{"formula": "Ti4Ru", "sg": "I4/m", "xc": "r²SCAN+rVV10", "theoretical band gap [eV]": 0.0}
{"formula": "ordered In₀.₆₂₅Ga₀.₃₇₅As", "sg": "R3m, No. 160", "case": "lattice parameters set to In₅Ga₃P₈ values", "xc": "HSE06 hybrid DFT", "theoretical band gap [eV]": 1.0}
{"formula": "Pt2SSe", "sg": "P-4m2", "case": "-1% uniaxial strain along [110]", "xc": "DFT (PBEsol)", "theoretical band gap [eV]": 0.2}
{"formula": "magnesium cadmium zinc oxide (MgCdZnO₃)", "sg": "P3m1, No. 156", "case": "at a pressure of 5 GPa", "xc": "PBEsol+D3", "theoretical band gap [eV]": 0.6}
{"formula": "vanadium selenide (VSe)", "sg": "P6₃/mmc, No. 194", "case": "+2% uniaxial strain parallel to [0001]", "xc": "MN12-SX", "remark": "not the ground state", "theoretical band gap [eV]": 2.5}
{"formula": "Ir₄SbAs₃Se₄", "sg": "R3, No. 146", "xc": "DFT (PBEsol)", "theoretical band gap [eV]": 1.1}
{"formula": "potassium niobium sulfide (KNbS₃)", "sg": "Amm2, No. 38", "xc": "HSE06 hybrid DFT", "theoretical band gap [eV]": 0.4}
{"formula": "Al₄P₂AsSb", "sg": "Pmm2, No. 25", "case": "at a pressure of 0.5 GPa", "xc": "HSE06 hybrid DFT", "theoretical band gap [eV]": 1.1}
{"formula": "Cs₃NaMoWO₈", "sg": "P3m1, No. 156", "case": "ε_biax = +1% in the (0001) plane, all other strains zero", "xc": "RS-DDH", "theoretical band gap [eV]": 8.0}
{"formula": "Ga2Al3Se8", "sg": "C2/m", "xc": "optPBE-vdW", "theoretical band gap [eV]": 0.0}
{"formula": "intermetallic V₆Mo₃ZnW₂", "sg": "Immm, No. 71", "xc": "HSE03", "theoretical band gap [eV]": 0.0}
{"formula": "Ag₂ZnGeS₂Te₂", "sg": "Fmm2, No. 42", "case": "lattice parameters set to Ag₂ZnSnS₂Te₂ values", "xc": "r²SCAN+SOC", "theoretical band gap [eV]": 0.0}
{"formula": "scandium indium sulfide (Sc₃InS₆)", "sg": "R3, No. 146", "xc": "DD-PBE0", "theoretical band gap [eV]": 2.3}
{"formula": "Be₂Al₂Si₂P₅N", "sg": "P1, No. 1", "xc": "DD-r²SCANH", "theoretical band gap [eV]": 1.8}
{"formula": "SrAs₂O₆", "sg": "P3̄1m, No. 162", "xc": "DFT (PBEsol)", "theoretical band gap [eV]": 3.6}
{"formula": "indium aluminum nitride (InAl₂N₃)", "sg": "P3̄m1, No. 164", "xc": "RS-DDH", "theoretical band gap [eV]": 3.9}
{"formula": "sodium barium strontium arsenide (Na₂BaSrAs₂)", "sg": "P4̄m2, No. 115", "xc": "CAM-B3LYP", "theoretical band gap [eV]": 4.0}
{"formula": "In₂Al₂N₃As", "sg": "C2, No. 5", "case": "lattice parameters set to In₂Al₂N₃P values", "xc": "evGW@r²SCAN", "theoretical band gap [eV]": 0.9}
{"formula": "BaSrTiSe4", "sg": "P21/m", "xc": "PBE0+SOC", "theoretical band gap [eV]": 3.3}
{"formula": "Al4CN2O", "sg": "I-42m", "xc": "PBEsol+D3(BJ)", "theoretical band gap [eV]": 1.9}
{"formula": "strontium gallium nitride (SrGaN)", "sg": "P4/nmm, No. 129", "xc": "r²SCAN+D3(BJ)", "theoretical band gap [eV]": 0.0}
{"formula": "ZnCdN₄F₄", "sg": "C2/m, No. 12", "xc": "PBEsol+D3(BJ)", "theoretical band gap [eV]": 4.6}
{"formula": "Al₄PAs₂Sb", "sg": "P4̄2m, No. 111", "case": "lattice parameters set to Ga₄PAs₂Sb values", "xc": "HSE06 hybrid DFT", "theoretical band gap [eV]": 1.2}
{"formula": "barium silver phosphide (BaAgP)", "sg": "P6₃/mmc, No. 194", "xc": "HSE06 hybrid DFT", "theoretical band gap [eV]": 0.8}
{"formula": "ordered In₀.₅Al₀.₅", "sg": "Cmcm, No. 63", "xc": "r2SCAN meta-GGA", "theoretical band gap [eV]": 0.0}
{"formula": "intermetallic WPt₂", "sg": "Immm, No. 71", "case": "ε_biax = +3% in the (001) plane, all other strains zero", "xc": "DFT (PBEsol)", "theoretical band gap [eV]": 0.0}
{"formula": "Sr₄Cl₃FAt₄", "sg": "I4̄2m, No. 121", "xc": "rVV10", "theoretical band gap [eV]": 3.0}
{"formula": "InS", "sg": "P-6m2", "case": "on the lattice of InSe", "measured": "unstrained InS (β, orthorhombic, Pnnm): band gap = 2.07 eV (indirect)", "xc": "HSE06+D3(BJ)", "theoretical band gap [eV]": 1.3}
{"formula": "In2SeBr6", "sg": "I4/m", "xc": "HSE06 hybrid DFT", "theoretical band gap [eV]": 2.4}
{"formula": "chalcopyrite AgAlTe₂", "case": "-1.6% uniaxial strain parallel to [110]", "measured": "unstrained AgAlTe2 (I-42d): band gap = 2.27 eV (300 K, room-temperature measurement quoted from Tell et al.)", "xc": "HSE06 hybrid DFT", "theoretical band gap [eV]": 2.1}
{"formula": "ordered BeS₀.₅Se₀.₅", "sg": "I4̄2d, No. 122", "xc": "HSE06 hybrid DFT", "theoretical band gap [eV]": 3.7}
{"formula": "wurtzite-stannite MgCu₂SiSe₄", "case": "+2.4% uniaxial strain parallel to [010]", "xc": "DFT (PBEsol)", "theoretical band gap [eV]": 0.8}